compound  space group  system  functional  result  lab value
BST50  R3m  -  r2SCAN  theoretical smallest valence-to-conduction band separation at the same k-point 2.63 eV  BaSrTi2O6 (alloy, Pm-3m): smallest direct gap = 3.96 eV (film, optical transmittance)
B8Se12S3I6  P21/m  -  r2SCAN  theoretical VBM–CBM gap 1.55 eV  -
MnCoRhIr  P4/mmm  -  r2SCAN  cell volume per atom 13.3 Å³ per atom  -
LiSiBO4  C2221  -  r2SCAN  formation energy per atom -2.75 eV per atom  -
Cs2CaCl4  I4/mmm  -  r²SCAN0  net magnetic moment μ 0.00 μB per atom  -
LiMgH4  P4/mmm  -  r2SCAN  net magnetic moment μ 0.00 μB per atom  -
MgPtH6  R-3  -  r2SCAN  mass density 5.41 g/cm³; formation energy ΔEcp relative to the most competing phases 62 meV atom⁻¹; E_coh 2.84 eV per atom  -
Ta4N5  I4/m  -  PBE  cell volume per atom 11.3 Å³ per atom  -
LaBiO2Cl2  Imma  -  r²SCANh  theoretical VBM–CBM gap 5.10 eV  -
CeBe3Ta4O12  P-1  -  r²SCAN+U  mass density 8.74 g/cm³; N(EF) 0.076 per eV per atom  -
Li4Fe3CrO8  C2/m  -  r²SCAN+U  largest atomic magnetic moment 3.99 μ_B; net magnetization 0.00 T; energy gain of the FM state over the most stable alternative spin configuration -35 meV per magnetic atom  -
Fe5CoP3  Ama2  -  r2SCAN  cell volume per atom 10.9 Å³ per atom  -
Y2Fe3Ir  R-3m  -  r2SCAN  formation energy per atom -0.33 eV per atom  -
LiAuF4  P21/c  -  r2SCAN  high-frequency dielectric constant ε∞ (r2SCAN) 2.51  -
LiBe2FeO4  R-3m  -  r²SCAN+U  mass density 3.72 g/cm³; formation energy ΔEcp relative to the most competing phases 121 meV atom⁻¹  -
LuBiSe3  P21/m  -  vdW-DF3-opt2  net magnetic moment μ 0.00 μB per atom  -
LiRuF4  Cmmm  -  r²SCAN+rVV10  theoretical VBM–CBM gap 0.81 eV  -
Li2ReAl  P4/nmm  -  r2SCAN  incompressibility 48 GPa  -
double perovskite Ba2ScTaO6  Fm-3m  -  r2SCAN  energy cost of O2 loss 11.15 eV per molecule; first-step weight loss due to O2 release 7.4 %  -
ZrMnIr2  P4/mmm  -  r2SCAN  formation energy per atom -0.78 eV per atom  -
Mo3PoTe5  P31m  -  r²SCAN+D4  cell volume per atom 26.8 Å³ per atom  -
potassium dithioferrate  C2  -  r2SCAN  theoretical VBM–CBM gap 1.14 eV  KFeS2 (C2/c): band gap = 0.35 eV
La2Cr2O3Se2  I4/mmm  -  HSE06  theoretical VBM–CBM gap 1.61 eV  -
Sr4Fe3SnO12  Im-3  -  PBE  largest atomic magnetic moment 2.91 μ_B; net magnetization 0.57 T; abs(P(EF)) 100 %; energy gain of the FM state over the most stable alternative spin configuration 46.3 meV per magnetic atom  -
La2Co3Si  R-3m  -  r2SCAN  cell volume per atom 16.6 Å³ per atom  -
RbMnPdBr5  P21/m  -  r²SCAN+U+rVV10  net magnetic moment μ 0.00 μB per atom  -
Cr4GeS8  F-43m  -  PBE  net magnetic moment μ 0.00 μB per atom  -
KGaSe2  I4/mcm  -  PBE  cell volume per atom 27.5 Å³ per atom  -
TaCBr  P3m1  -  r²SCAN+rVV10  formation energy per atom -0.17 eV per atom  -
Bi7O5F11  C2  -  r²SCAN+rVV10  incompressibility 72 GPa  -
LiSi2BO6  P1  -  r2SCAN  E_coh 6.22 eV per atom  -
Ta2Ni2BP  Pmn21  no spin  PBE  cell volume per atom 12.1 Å³ per atom  -